crystal	symmetry	method	shear modulus [GPa]	Young's modulus [GPa]	measured
TaNiB	Pnma, no. 62	DFT-PBEsol	184	456	-
LiCa6Ni3O12	C2, no. 5	DFT-r2SCAN	45	121	-
AgInI4	I-4	DFT-r2SCAN	4.2	10.5	-
manganic oxide	R-3, no. 148	r²SCAN+U	68	182	-
ReSi2O6	P-31m, no. 162	DFT-r2SCAN	181	452	-
ScPtSi	P-62m, no. 189	DFT-r2SCAN	90	228	-
SiB2P2	I4_1md, no. 109	DFT-r2SCAN	139	317	-
B5O3N3	Pmmn	DFT-r2SCAN	63	155	-
MnAs	P63/mmc	DFT-r2SCAN	15	42	-
SbI2Cl	Pnma, no. 62	r²SCAN+rVV10	7	16	-
Ni4SiB	P4/nbm, no. 125	DFT-r2SCAN	77.6	210	-
Fe2O3	P1	r²SCAN+U	84	218	Fe2O3 (R-3c): Young's modulus = 228 GPa (298 K); Fe2O3 (hematite, R-3c): shear modulus = 92.8 GPa (298 K)